## ZrAu2Al2 (F-43m), no spin
DFT (r2SCAN) results
calculated band gap: 0.00 eV

## ZnAl2Se4 (Imma)
DD-RSH-CAM with spin-orbit coupling results
calculated band gap: 0.45 eV
expt.: ZnAl2Se4 (I-4): band gap 3.52 eV (13 K, optical energy gap)

## wolframite-type InVO4
hybrid DFT (HSE06) results
calculated band gap: 3.04 eV

## TiCo5Bi (P3)
DFT (r2SCAN) results
calculated band gap: 0.00 eV

## Ba4Bi2O9 (P21/c)
hybrid DFT (HSE06) results
calculated band gap: 1.63 eV

## MoAgSi2 (P21)
DFT (r2SCAN) results
calculated band gap: 0.00 eV

## antiperovskite Mg3PN
hybrid DFT (HSE06) results
calculated band gap: 2.50 eV

## Cu2TcF6 (P-31m)
hybrid DFT (HSE06) results
calculated band gap: 1.90 eV